{"compound": "Li2S", "space_group": "Fm-3m", "system": "on the lattice of Li2Se", "method": "GW (G0W0@PBE)", "calculated Eg^dir [eV]": 5.370}
{"compound": "ordered Si0.5Ge0.5", "space_group": "No. 164", "method": "r²SCAN", "calculated Eg^dir [eV]": 0.406}
{"compound": "B2AlN3", "space_group": "No. 156", "method": "HSE06+D3(BJ)", "calculated Eg^dir [eV]": 5.581}
{"compound": "c-BP", "system": "under biaxial strain of -1.5% in the (001) plane", "experiment": "BP (F-43m): smallest direct gap = 4.25 eV (film, photo- and electroreflectance)", "method": "r²SCAN", "calculated Eg^dir [eV]": 3.568}